Simulation summary

Calculations on Li2Ni5CdSn2 (R3m) with r²SCAN yield a volume of 13.5 Å³ per atom.
Calculations on LaIr3Si2 (P6/mmm) with r²SCAN yield a volume of 16.8 Å³ per atom.
Calculations on FeO(SO$_4$) (P4/n) with r²SCAN yield a volume of 10.9 Å³ per atom.
With r²SCAN+rVV10, we obtain for iodine trioxide (IO$_3$) (R$\bar{3}$) a volume of 12.4 Å³ per atom.
Calculations on potassium bromoplatinite (K$_2$PtBr$_4$) (P4/mmm) with HSE06+D3 yield a volume of 31.6 Å³ per atom.
With r²SCAN, we obtain for Cs$_2$Hg$_2$I$_5$Br (P1) (non-spin-polarized) a volume of 50.9 Å³ per atom.
With r²SCAN, we obtain for MgMn$_6$Sn$_6$ (P6/mmm) a volume of 19.6 Å³ per atom.
Calculations on bismuth orthoniobate (BiNbO$_4$) (Cmc2$_1$) with r²SCAN yield a volume of 13.9 Å³ per atom. In the lab, BiNbO4 (P-1) shows a volume of 13.55 Å³/atom (diffraction).
Calculations on orthorhombic Fr₃AlCl₆ (#57) with r²SCAN+rVV10 yield a volume of 32.6 Å³ per atom.
Calculations on SbICl2F6 (P2/c) with r²SCAN+D4 yield a volume of 19.3 Å³ per atom. In experiments on SbICl2F6 (Cmce), the volume is 21.09 Å³/atom (diffraction).
With r²SCAN, we obtain for Cu$_2$WCl$_6$ (P2$_1$/c) a volume of 22.6 Å³ per atom.
Calculations on Yb$_3$YMg$_3$Al (R$\bar{3}$m) with r²SCAN yield a volume of 26.9 Å³ per atom.
With r²SCAN, we obtain for Hf3Pt2Ge3 (Cmcm) a volume of 17.4 Å³ per atom.
Calculations on Na2CaC (Fm-3m) with r²SCAN+rVV10 yield a volume of 16.9 Å³ per atom.
With r²SCAN+rVV10, we obtain for La$_3$Bi$_5$Se$_{12}$ (Cm) a volume of 30.7 Å³ per atom.
With PBE, we obtain for Li$_8$SnB (R$\bar{3}$m) a volume of 16.7 Å³ per atom.
Calculations on LuO(IO$_3$) (P2$_1$) with HSE06 yield a volume of 14.5 Å³ per atom.
With r²SCAN, we obtain for LiScS$_2$ (C2) a volume of 17.8 Å³ per atom.
With r²SCAN, we obtain for A15 Nb$_3$Si (Pm$\bar{3}$n) a volume of 16.6 Å³ per atom. Experimentally, Nb3Si (Pm-3m) has a volume of 18.79 Å³/atom (diffraction).
Calculations on KNb$_3$O$_6$ (Immm) with r²SCAN yield a volume of 12.5 Å³ per atom.
Calculations on MnCoNi3Ga4 (P4/mmm) with r²SCAN yield a volume of 12.9 Å³ per atom.
With r²SCAN+rVV10, we obtain for Tl$_2$BaSnTe$_4$ (I$\bar{4}$2m) a volume of 35.1 Å³ per atom.
Calculations on LiAgPbO3 (C2/m) with r²SCAN yield a volume of 14.5 Å³ per atom.
Calculations on V$_7$O$_{15}$ (C2/m) with r²SCAN+U yield a volume of 11.8 Å³ per atom.
With r²SCAN, we obtain for CaCu5-type SrCu$_5$ a volume of 15.7 Å³ per atom. Experimentally, it has a volume of 16.21 Å³/atom (diffraction).
With r²SCAN+rVV10, we obtain for LiAl$_2$Br$_6$Cl (P2$_1$) a volume of 33.3 Å³ per atom.
Calculations on SiCCl4F4 (P-43m) with r²SCAN+rVV10 yield a volume of 22.2 Å³ per atom.
Calculations on KNaSi$_2$O$_5$ (P2$_1$) with r²SCAN yield a volume of 14.6 Å³ per atom. In experiments on KNaSi2O5 (P21/c), the volume is 14.52 Å³/atom (diffraction).
Calculations on kesterite ZnAg₂GeS₄ with r²SCANh yield a volume of 21.5 Å³ per atom.
Calculations on Li2LuAg (F-43m) with r²SCAN yield a volume of 19.9 Å³ per atom.
With r²SCAN, we obtain for UFeSi (Pnma) a volume of 16.5 Å³ per atom. In experiments on UFeSi (Pnma), the volume is 16.23 Å³/atom (diffraction).
Calculations on SrIr$_2$Ga$_2$ (I4/mmm) with r²SCAN yield a volume of 19.3 Å³ per atom.